Mn2O(BO3) (P21/c): calculated and measured properties

Néel temperature. Calculations give 68 K with r2SCAN+U. Experiment gives 26 K (by magnetisation and heat capacity, on a single crystal).